Simulation summary

## RuCo₅ in Cmmm, orthorhombic
HISS results
remark: doubtful: the cell isn't fully relaxed
computed band gap: 0.00 eV

## Zr6GaP2 in P-62m
HSE06 hybrid DFT results
computed band gap: 0.00 eV

## Ba₂Al₂O₅ in P4/mmm, tetragonal
DD-PBE0 results
computed band gap: 3.33 eV

## C15 PuAl₂
DFT-LDA results
remark: not the ground state
computed band gap: 0.00 eV
experimental value: band gap = 0 eV (MgCu2 type, metallic, no gap)

## A-type lanthanum oxide, +4.5% shear deformation between [1-100] and [0001]
HSE06 hybrid DFT results
computed band gap: 5.24 eV
experimental value: unstrained La2O3 (P-3m1): band gap = 5.9 eV

## 15R-zinc sulfide
r2SCAN meta-GGA results
computed band gap: 2.78 eV
experimental value: ZnS (sphalerite, F-43m): band gap = 3.6 eV (at Γ)

## LaFAt₂ in R3m, rhombohedral
r2SCAN+D3(BJ) results
computed band gap: 2.45 eV

## PdCoSn in P4/nmm, tetragonal
r2SCAN meta-GGA results
computed band gap: 0.00 eV

## CuInI₄ in C2/m, monoclinic, at 4 gigapascals
r2SCAN+D3(BJ) results
remark: doubtful: the gap is so narrow that the bands may be crossed or inverted
computed band gap: 0.11 eV

## Pb₃SeTe₂ in I4/mmm, tetragonal, at 3 gigapascals
BEEF-vdW results
computed band gap: 0.50 eV

## As₅SbS₄Te₅ in P3m1, trigonal
rev-vdW-DF2 results
computed band gap: 0.00 eV

## SrLi₆Zn₄ in P-6m2, hexagonal
vdW-DF-C09 results
computed band gap: 0.00 eV

## FeO₄ in I-42m, tetragonal, using the RuO₄ cell parameters
GW (G₀W₀@HSE06) results
computed band gap: 4.48 eV

## AgCu₇ in P-6m2, hexagonal
WC results
computed band gap: 0.00 eV

## Hf₃Ti₂In₃ in Immm, orthorhombic, +3.6% shear deformation between [001] and [100]
HSEsol+SOC results
computed band gap: 0.00 eV

## Ge5Si4C in Imm2
DFT-LDA results
computed band gap: 0.00 eV

## YCo2Ga2 in I4/mmm
AM05 results
computed band gap: 0.00 eV

## W2MnTe4Se2 in P3m1
PBEsol+DMFT results
remark: not the ground state
computed band gap: 0.00 eV

## Hf3Se5Te in R3
PBEsol0 results
computed band gap: 1.52 eV

## Sc₂TiCu in P4/mmm, tetragonal
DFT (PBEsol) results
computed band gap: 0.00 eV

## hcp Hf in P63/mmc
LAK results
computed band gap: 0.00 eV
experimental value: band gap = 0 eV (a metal, no gap)

## NbCu₂Al in P4/mmm, tetragonal
HSE06 hybrid DFT results
computed band gap: 0.00 eV

## AlSCl in R3m, +1.6% uniaxial strain along [11-20]
DFT-LDA results
computed band gap: 3.25 eV

## C6H6N4O2 in P-1, -1% biaxial strain in the (100) plane
HSE06+D3(BJ) results
computed band gap: 3.90 eV